Formula, Symmetry, System, Functional, Shear sound speed (polycrystalline) [km/s], Debye temperature ΘD from the average sound velocity [K], measured
GaAlSb2, P-4m2, -, optB88-vdW, 2.502, 265.0, -
GaAlAsP, I2_12_12_1, -, r²SCAN, 3.604, 427.8, -
Al3P2As, P3m1, -, PBEsol+D3(BJ), 3.867, 466.7, -
HfNbC2, Fd-3m, -, MACE-MPA-0 (machine-learned potential), 4.333, 626.3, -
GaAl2As2Sb, P3m1, -, r²SCAN, 3.016, 340.9, -
wurtzite InAs, P6_3mc, -, GFN1-xTB (tight binding), 1.631, 180.1, "InAs (F-43m): transverse speed of sound = 2.35 km/s; InAs (sphalerite, F-43m): Debye temperature = 262 K (0 K)"
Cs2AuCuO2, C2/m, -, GGA-PBEsol, 1.045, 116.1, -
hcp In, -, started as hcp, GGA-PBEsol, 0.652, 75.09, "In (I4/mmm): transverse speed of sound = 0.91 km/s, Debye temperature = 111 K (0 K, calorimetric, low-temperature limit)"
Al2AsSb, P-4m2, -, r²SCAN, 3.079, 343.5, -
Hf3CN2, Cmmm, -, PET-OMat-S (machine-learned potential), 3.504, 505.4, -
ScBa2TaO6, P4/mmm, P4/mmm order with 67% unlike pairs, MACE-MPA-0 (machine-learned potential), 3.654, 495.5, -
InGaPAs, I2_12_12_1, -, r²SCAN, 2.844, 325.8, -
GaN, P63/mmc, -, r²SCAN, 3.788, 560.4, "GaN (P63mc): transverse speed of sound = 4.44 km/s (from the single-crystal elastic constants); GaN (wurtzite, P63mc): Debye temperature = 600 K"
SnSi11, C2, -, GFN1-xTB (tight binding), 4.070, 477.6, -
Al4P3As, R3m, -, PBE+D3(BJ), 4.130, 496.4, -
PtCoSi, F-43m, -, GGA-PBEsol, 2.616, 367.3, -
wurtzite ZnO, P63mc, -, PBE+D3(BJ), 2.638, 386.1, "transverse speed of sound = 2.8 km/s (ZnO structure, polycrystal), Debye temperature = 416 K"
WS2, Pa-3, -, LDA, 2.689, 354.7, "WS2 (2M (monoclinic, 1T' layers), C2/m): Debye temperature = 206.7 K (powder, calorimetric, heat capacity)"
InGa2Al3P6, P31m, -, GGA-PBE, 3.644, 432.4, -
Ga3Al3PAs5, P3m1, -, LDA, 3.177, 375.9, -
BAl3P2As2, P3m1, -, r2SCAN+D3(BJ), 4.039, 498.4, -
Al4AsSb3, I-42m, -, GGA-PBEsol, 2.736, 300.1, -
Cd2SnGeAs4, Aem2, -, PET-OMat-S (machine-learned potential), 2.037, 222.4, -
Ga5AlAs6, R3, -, GGA-PBE, 2.875, 330.4, -
B2NP, P3m1, -, GGA-PBE, 7.702, 1219, -
WAl, Cmmm, -, GGA-PBEsol, 2.691, 363.3, -
Ge7C, C2/m, -, GFN1-xTB (tight binding), 2.706, 325.1, -
SnGe2SiO8, Cmmm, -, GGA-PBEsol, 4.654, 723.0, -
HfSnSi2O8, Immm, -, GGA-PBEsol, 4.447, 683.6, -
Pb2SSe, Fd-3m, -, PET-MAD-S 1.6 (machine-learned potential), 1.780, 194.6, -
Sn2SiGeO8, Immm, -, GGA-PBE, 4.230, 636.7, -
CoCu, Imma, -, MEAM (force field), 2.846, 419.0, -